{"formula": "In3AgAs2S2", "sg": "#115", "case": "at 1.5 GPa", "xc": "MN15", "computed direct band gap [eV]": 2.059}
{"formula": "trifluorophosphine (PF3)", "sg": "#40", "case": "at 2 GPa", "xc": "rVV10", "computed direct band gap [eV]": 5.630}
{"formula": "Zn2PCl2", "sg": "#12", "xc": "DD-RSH-CAM+SOC", "computed direct band gap [eV]": 4.220}
{"formula": "MgSr5S6", "sg": "#12", "case": "on the lattice of Ca5MgS6", "xc": "M06", "computed direct band gap [eV]": 4.574}
{"formula": "Zn4Cd3S7", "sg": "#160", "xc": "HSE06", "computed direct band gap [eV]": 2.431}
{"formula": "AgCuIn2Se4", "sg": "I-4", "case": "+1.5% shear strain between [001] and [100]", "measured": "AgCuIn2Se4 (alloy, I-42d): band gap 1.14 eV (film, optical absorption)", "xc": "HSE06", "computed direct band gap [eV]": 0.839, "strain-induced change in total energy [meV/atom]": 0.506, "shearing stress (τ) [GPa]": 0.405}
{"formula": "Ga2BP3", "sg": "#44", "xc": "ωB97X", "computed direct band gap [eV]": 6.762}
{"formula": "Zn4CaTe5", "sg": "#119", "xc": "HSE06", "computed direct band gap [eV]": 2.156}
{"formula": "PbAuCl3", "sg": "#6", "case": "on the lattice of AgPbCl3", "xc": "HSE06", "computed direct band gap [eV]": 4.474}
{"formula": "AgInSe2O8", "sg": "C2/m", "xc": "HSE06", "computed direct band gap [eV]": 2.964, "hole effective mass (harmonic mean over directions) [mₑ]": 3.557}
{"formula": "YVN2", "sg": "P63/mmc", "case": "on the lattice of YNbN2", "xc": "HSE06", "computed direct band gap [eV]": 0.456}
{"formula": "BeHgMgS3", "sg": "#44", "case": "-3% biaxial strain in the (001) plane", "xc": "LDA", "computed direct band gap [eV]": 1.491}